{"formula": "RbLaGe2Cl8", "sg": "P-1", "xc": "r2SCAN+rVV10", "volume [A^3/atom]": 31}
{"formula": "MgY3Ba3Se8", "sg": "R-3m", "xc": "r2SCAN+rVV10", "volume [A^3/atom]": 30}
{"formula": "VPbCa2Cl8", "sg": "P2/m", "xc": "r2SCAN+U+rVV10", "volume [A^3/atom]": 27}
{"formula": "V2Te3Se", "sg": "Pm", "xc": "r2SCAN+rVV10", "volume [A^3/atom]": 24}
{"formula": "VCrMn2Te6", "sg": "R3", "xc": "r2SCAN+rVV10", "volume [A^3/atom]": 25}
{"formula": "W3V2Nb3", "sg": "Immm", "xc": "r2SCAN", "volume [A^3/atom]": 16}
{"formula": "Fe2(C2O4)(HPO4)2·4H2O", "sg": "P21/c", "xc": "r2SCAN+U+rVV10", "volume [A^3/atom]": 9, "measured": "volume = 9.59 Å³/atom (120 K, diffraction)"}
{"formula": "In2RuLaBa", "sg": "P4/mmm", "xc": "r2SCAN", "volume [A^3/atom]": 30}